First-principles data

Task: estimate the SCAN result for an In-for-Zn substitution (In_Zn) in ordered Mg₀.₅Zn₀.₅Ni₂ in F-43m, cubic (substituted fraction x = 1/4).
Answer: mean density of states in a window of roughly ±0.4 eV centred on E_F 0.936 states/eV per atom

Task: estimate the PBEsol+D3 result for Li2H6S3O in Cm (remark: doubtful: it includes the strain energy of another functional's geometry).
Answer: LiH₃O₂–LiH₃S₂ mixing energy (C2/m endmembers as reference) 62.32 meV/atom

Q: What does PBEsol give for La₂Au₄GaSi₃ in P-4m2, tetragonal?
A: The mean density of states in a window of roughly ±0.4 eV centred on E_F is 0.363 states/eV per atom.

Task: estimate the PET-MAD-S 1.6 (machine-learned potential) result for CsRb2LaF6 in C2/m.
Answer: volume 24.2 A^3/atom

Q: What does DD-r²SCANH give for InPO4 in I41/amd?
A: The theoretical largest energy gap near the Fermi level is 6.965 eV and the theoretical gap between the highest occupied and lowest unoccupied levels is 6.965 eV.
When InPO4 (Cmcm) is measured, the band gap is 3.8 eV.

Task: estimate the HSE06 result for the (100) surface of MnFe2Ni in I4/mmm (6.9 Å film) (remark: doubtful).
Answer: work function 4.20 eV

Task: estimate the r²SCAN+SOC result for HfNbNiSi₂ in C2/m, monoclinic.
Answer: mean density of states in a window of roughly ±0.4 eV centred on E_F 0.477 states/eV per atom

Task: estimate the r2SCAN result for the (010) surface of ZrTa5C6 in Cmmm (13.4 Å film).
Answer: average nearest-neighbour interatomic distance 2.187 angstrom, separation of the film's two opposite outermost atomic planes 11.40 angstrom and minimum interatomic distance 2.079 angstrom

Q: What does HSE06 give for Hf₃Ti₂C₂N₃ (010) in Imm2, orthorhombic (film thickness 6.7 Å)?
A: The work function is 2.66 eV.

Task: estimate the HSE06 result for a Mn-for-Bi substitution (Mn_Bi) in Bi₂Ge₃O₉ in P6₃/m, hexagonal (substituted fraction x = 1/4).
Answer: substitutional energy -0.29 eV

Task: estimate the PBEsol result for a Zr-for-Ta substitution (Zr_Ta) (site 1 of 3) in Ta₃Nb₂C₂N₃ in P3m1, trigonal (substituted fraction x = 1/12).
Answer: substitutional energy 0.35 eV

Task: estimate the r2SCAN result for ScVO₃ (001) in Pnma, orthorhombic (film thickness 7.5 Å).
Answer: theoretical band gap E_g 0.41 eV

Task: estimate the WC result for TiCuSb (001) in I4/mmm, tetragonal (film thickness 20.1 Å).
Answer: work function 3.76 eV

Q: What does PBEsol give for V₇W₆ in R-3m, rhombohedral?
A: The volume is 14.3 A^3/atom.

Task: estimate the PBEsol result for neutral antisite Nb on the Zr sublattice (Nb_Zr) (next to 3 C and 3 N) in Zr₄NbCN₄ in R-3m, rhombohedral (30-atom simulation cell) (remark: doubtful: it relaxed to a cell whose proportions differ from the given one's by over 8%).
Answer: mean density of states in a window of roughly ±0.4 eV centred on E_F 0.333 states/eV per atom

Q: What does TASK give for a neutral missing Au atom (v_Au) in La₄Pt₃Au in Pm-3m, cubic (32-atom simulation cell)?
A: The mean density of states in a window of roughly ±0.4 eV centred on E_F is 0.486 states/eV per atom.

Q: What does GAM give for CaPt4Ga6 in P-6m2?
A: The mean density of states in a window of roughly ±0.4 eV centred on E_F is 0.371 states/eV per atom.

Q: What does PET-OMat-S (machine-learned potential) give for ScInGaCrO6 in R3?
A: The volume is 11.4 A^3/atom.

Task: estimate the HSE06 result for a Hf-for-Zr substitution (Hf_Zr) in Zr₂MoGe₂ in P4/mbm, tetragonal (substituted fraction x = 1/12).
Answer: substitutional energy 0.22 eV

Q: What does HSE06 give for the (110) surface of NaAgC2 in P4/mmm (7.9 Å film)?
A: The surface formation energy is 0.15 J/m2.

Task: estimate the r²SCAN+D3(BJ) result for NbSe2 in P63/mmc.
Answer: cell length a 3.471 angstrom and lattice parameter c 25.02 angstrom
Experiment gives it a = 3.44, c = 25.24 Å (4H, phase reported at Nb excess x 0.05-0.17).

Task: estimate the optB88-vdW result for Y₆In₂C (111) in Fm-3m, cubic (film thickness 22.4 Å).
Answer: mean density of states in a window of roughly ±0.2 eV centred on E_F 0.747 states/eV per atom

Task: estimate the EAM (force field) result for Zr₃Fe in P4/mmm, tetragonal.
Answer: volume 19.2 A^3/atom
Measurements on Zr3Fe (Cmcm) find a volume of 20.09 Å³/atom (diffraction).

Task: estimate the PBEsol result for a Ni-for-Mn substitution (Ni_Mn) in Heusler MnRh₂Al (substituted fraction x = 1/8).
Answer: substitutional energy 0.54 eV

Task: estimate the r²SCAN+rVV10 result for Si2Te3 in P-31m.
Answer: cell length a 6.790 angstrom, lattice parameter c 7.069 angstrom, mass per unit volume 5.164 g/cc, average nearest-neighbour interatomic distance 2.534 angstrom and average spacing between adjacent layers 7.069 angstrom
Experiment gives Si2Te3 (P-31c) a density of 4.39 g/cm³.

Q: What does rev-vdW-DF2 give for BaSrAs₄F₁₆ in C2/m, monoclinic?
A: The direction-averaged hole mass m_h (harmonic mean) is 4.805 m₀.

Q: What does MS-PBEl give for Hf2Co2In in P4/mbm (remark: doubtful: it includes the strain energy of another functional's geometry)?
A: The formation energy per atom is -0.37 eV atom⁻¹.

Task: estimate the PBEsol result for FeCoNi₁₀ in C2/m, monoclinic.
Answer: volume 10.4 A^3/atom

Task: estimate the HSE06 result for SrYAgSTe₂ (010) in Cmcm, orthorhombic (film thickness 14.3 Å).
Answer: surface formation energy 0.52 J/m2

Q: What does rev-vdW-DF2 give for a Ca-for-Mg substitution (Ca_Mg) in MgRhPdZn in F-43m, cubic (substituted fraction x = 1/8) (remark: doubtful: it includes the strain energy of another functional's geometry)?
A: The substitutional energy is 0.40 eV.

Task: estimate the rVV10 result for a 2D sheet of Na₂TcI₆ in R-3, rhombohedral (2-layer-thick film).
Answer: mean density of states in a window of roughly ±0.2 eV centred on E_F 1.163 states/eV per atom

Task: estimate the r²SCAN+rVV10+SOC result for Rh₅Cu (110) in P4/mmm, tetragonal (film thickness 5.7 Å).
Answer: work function 5.00 eV